First-principles data

Task: estimate the r2SCAN result for a boron interstitial in low-temperature Ru2Ge3 (remark: may include the filling of a band, for that concentration alone, with the framework broken).
Answer: binding energy (BE) of one additional B atom -3.10 eV

Q: What does r²SCAN+rVV10 give for Cr2MnO8 (P-3, #147)?
A: The modulus of rigidity (G) is 28 GPa and the tensile modulus is 65 GPa.

Q: What does r2SCAN give for HfMg6O8 (Fm-3m, #225)?
A: The ΔH_f is -3.02 eV/atom.

Task: estimate the r²SCAN+rVV10 result for a neutral aluminum vacancy defect in AlY2Te (Cmcm, #63).
Answer: change in total supercell magnetisation on introducing a vacancy 0.00 μ_B

Q: What does r²SCAN+rVV10 give for CuPr3Si3 (Imm2, #44)?
A: The volume per atom is 22.9 A^3/atom.

Q: What does r²SCAN+rVV10 give for Ta4N5 (I4/m, #87)?
A: The density is 13.20 g cm⁻³, the E_hull (compound itself excluded from the hull) is 41 meV atom⁻¹, the cohesion energy is 7.71 eV/atom and the D(E_F) is 0.16 per eV per atom.

Task: estimate the r2SCAN result for CrTiB4 (P6/mmm, #191).
Answer: largest site-resolved magnetic moment 2.05 μ_B, μ_0M_s 0.47 T, absolute value of the spin polarization at E_F 61 % and energy of the lowest non-ferromagnetic order relative to the ferromagnetic state 25 meV per magnetic atom

Task: estimate the r2SCAN result for GdCuGe (P63/mmc).
Answer: ΔH_f -0.72 eV/atom

Task: estimate the r2SCAN result for a neutral iridium vacancy defect in IrMn2 (Cmcm, #63) (Ir-rich chemical potentials).
Answer: defect formation energy 2.38 eV

Q: What does HSE06 give for ordered Ga0.25Al0.75N (Pm, #6)?
A: The calculated band gap is 4.95 eV.
In the lab, Ga0.25Al0.75N (alloy, wurtzite, P63mc) shows a band gap of 5.25 eV (film, 300 K, deep-UV photoluminescence).

Task: estimate the r2SCAN result for Ni5Gd (P6/mmm, #191).
Answer: net magnetic moment μ 0.87 μ_B/atom
Experiment gives it a saturation moment per atom of 1.02 μB (CaCu5 type).

Task: estimate the HSE06 result for GaLaSr2O5 (Fmmm, #69).
Answer: calculated E_g (direct) 5.06 eV

Task: estimate the r2SCAN result for TaLiTeO6 (R3, #146).
Answer: compression modulus 123 GPa

Q: What does r2SCAN give for VRh4Pt4 (I4/mmm)?
A: The density is 16.08 g cm⁻³, the E_hull (compound itself excluded from the hull) is -38 meV atom⁻¹, the cohesion energy is 5.77 eV/atom and the D(E_F) is 0.76 per eV per atom.

Q: What does r2SCAN give for cubic Mg2Ge?
A: The volume per atom is 21.5 A^3/atom.

Task: estimate the G0W0 from r²SCAN (with r²SCAN's spin-orbit coupling added) result for Ca2InPN4 (I-4).
Answer: calculated lowest direct energy gap at the G0W0 level including spin–orbit interaction 4.52 eV and calculated ΔE_g (direct minus fundamental, SOC-corrected G0W0) 0.56 eV